Calculations on monoclinic MgCdSeTe [Cc] with r²SCAN yield a me* of 0.16 m_e. With PET-OMAD-S+D3(BJ) (machine-learned potential), we obtain for monoclinic AgAuCl4 [C2/c] (-2% (001) biaxial strain) (remark: without LO-TO splitting) an ω_max(Γ) of 354 cm⁻¹. With r2SCAN+D3(BJ)-ATM, we obtain for rock salt CaO [Fm-3m] (-0.8% (111) biaxial strain) a lowest ω_opt(Γ) (< 0 if imaginary) of 298.1 cm⁻¹, a one-third of the trace of the high-frequency dielectric tensor of 3.533, a direction-averaged n(0) of 1.880 and a ne − no of 0.006. In the lab, unstrained CaO (Fm-3m) shows an electronic permittivity of 3.27. In the lab, unstrained CaO (cubic, Fm-3m) shows a refractive index of 1.838 (at 589 nm, 298 K). Calculations on tetragonal AgCuAl2Se4 [I-4] (at a pressure of 4 GPa) with r²SCAN (remark: without LO-TO splitting) yield an ω_max(Γ) of 393 cm⁻¹. With PBEsol, we obtain for tetragonal Cu3Si [I4/mmm] an electrical resistivity at 300 K of 5.8 μΩ·cm. Experimentally, Cu3Si (phase not stated) has a resistivity of 53 μΩ cm (film, 293 K). Calculations on Cd2MnI5Cl [Cm] (-3% uniaxial strain along [100]) with LDA+U yield a largest atomic spin magnetic moment of 4.544 Bohr magnetons. With PBEsol, we obtain for cubic V [Pm-3n] a mean density of states in a window of roughly ±0.2 eV centred on EF of 1.321 states/eV per atom, an arithmetic mean of the Voigt and Reuss shear moduli of 35.27 GPa, an E_VRH of 99.85 GPa, an energy relative to the body-centred cubic (bcc) structure of 51.17 meV per atom, a Poisson's ratio (Voigt–Reuss–Hill average) of 0.415 and a longitudinal sound velocity vl (polycrystalline) of 6.173 km s⁻¹. Measurements on V (Im-3m) find a shear modulus of 46.9 GPa (293 K), a Young's modulus of 130 GPa (293 K), a Poisson's ratio of 0.365 (isotropic) and a longitudinal speed of sound of 6 km/s (polycrystal, 293 K). With LDA, we obtain for tetragonal LaPdSn2Si [I4mm] a V/N of 21.8 Å³ per atom. With PBEsol, we obtain for rhombohedral PbZn3STe3 [R3m] a ΔHf of -0.34 eV atom⁻¹. Calculations on AuCuInGaTe4 [I-4] with PBEsol yield a ΔHf of -0.20 eV atom⁻¹. With PBEsol, we obtain for monoclinic NbVB8 [C2/m] (at a pressure of 6 GPa) (remark: without LO-TO splitting) an ω_max(Γ) of 916 cm⁻¹. Calculations on triclinic ZnTlAlSe3Te [P1] (-1.5% biaxial strain in (001), no Poisson relaxation) with r²SCAN yield a lowest ω_opt(Γ) (< 0 if imaginary) of 55.58 cm⁻¹. Calculations on orthorhombic Fr2CuAgTiS4 [C222] (-1% axial strain in the [010] direction) with r²SCAN yield a largest S–ligand distance in the first coordination shell of 2.586 Å. Calculations on Pd3In [Pm-3m] (+1.6% uniaxial strain along [110], other dimensions held) with SevenNet-0 (machine-learned potential) yield a lowest ω_opt(Γ) (< 0 if imaginary) of 94.22 cm⁻¹. With PBEsol, we obtain for hexagonal BaZnBO3F [P-6] (+1% (11-20) biaxial strain) a static k value of 11.5. Calculations on trigonal Zr2SSe2Te [P3m1] with HSE06+D3(BJ) yield a V/N of 24.6 Å³ per atom. With r²SCAN, we obtain for HfCoZn [Cmcm] a crystal density of 11.32 g cm⁻³, an average nearest-neighbour interatomic distance of 2.550 Å, a lattice parameter a of 3.984 Å, a b lattice parameter of 8.872 Å, a lattice constant c of 5.027 Å and a Hf-site bond length averaged over the 15 nearest neighbours of 2.952 Å. With HSE06, we obtain for Be2Cd2ZnTe5 [R3m] a crystal density of 5.481 g cm⁻³, an average nearest-neighbour interatomic distance of 2.567 Å, a lattice parameter a of 4.302 Å, a lattice constant c of 53.66 Å and a Be-site bond length averaged over the 4 nearest neighbours of 2.544 Å. Calculations on orthorhombic HgZn2SeTe2 [Imm2] (-0.5% axial strain in the [010] direction) with r²SCAN (remark: without LO-TO splitting) yield an ω_max(Γ) of 194 cm⁻¹. Calculations on NaMg4SbBi2 [P4/mmm] with PBEsol (remark: without LO-TO splitting) yield an ω_max(Γ) of 264 cm⁻¹. With vdW-DF3-opt2, we obtain for rhombohedral HfTaTi3Ir [R3m] a mean density of states in a window of roughly ±0.4 eV centred on EF of 0.985 states/eV per atom and a formation energy referenced to the R-3m phases of Ta2Ti3Ir and Hf2Ti3Ir of -1.975 meV per atom. With PBEsol, we obtain for TiIrAgGa [F-43m] a bulk modulus B of 186 GPa. With BEEF-vdW, we obtain for trigonal Ga4In2PSb5 [P3m1] (remark: without LO-TO splitting) an ω_max(Γ) of 317 cm⁻¹. With PBEsol, we obtain for Cs3AsS3 [R3m] a static k value of 9.4. With HSE06, we obtain for CsGaS2 [C2] (on the lattice of CsGaSe2) a calculated minimum direct band gap of 3.869 eV. Calculations on AlBNP [Pmc21] (+1.5% biaxial strain in the (100) plane) with r²SCAN yield a lowest ω_opt(Γ) (< 0 if imaginary) of 176.0 cm⁻¹, a direction-averaged lattice contribution to the thermal conductivity at 300 K of 62.87 W m⁻¹ K⁻¹ and a mean κ_lat of the monoisotopic crystal at T = 300 K of 63.59 W m⁻¹ K⁻¹. Calculations on trigonal GaAl5N4P2 [P3m1] (at a pressure of 4.5 GPa) with r²SCAN yield a lowest ω_opt(Γ) (< 0 if imaginary) of 63.71 cm⁻¹. With PBEsol, we obtain for ZrAuCuSn [Pmmm] a Poisson's ratio (Voigt–Reuss–Hill average) of 0.319, a longitudinal sound velocity vl (polycrystalline) of 4.327 km s⁻¹, a transverse wave speed cT in a polycrystalline solid of 2.233 km s⁻¹ and a Debye temperature from elastic wave velocities of 284.4 K. With PBEsol, we obtain for CdHfN2 [P3m1] a lowest ω_opt(Γ) (< 0 if imaginary) of 61.78 cm⁻¹. Calculations on chalcopyrite CuTlTe2 (-1% (001) biaxial strain) with rMS-RPBEl yield a mean density of states in a window of roughly ±0.2 eV centred on EF of 0.103 states/eV per atom. With HSE06, we obtain for cubic IrAl2 [Fm-3m] (remark: doubtful: it includes the strain energy of another functional's geometry) a ΔHf of -0.80 eV atom⁻¹. Calculations on CdZn3Hg2S5Se [Cm] (+1.2% biaxial strain in the (001) plane) with PBEsol yield a V/N of 22.8 Å³ per atom.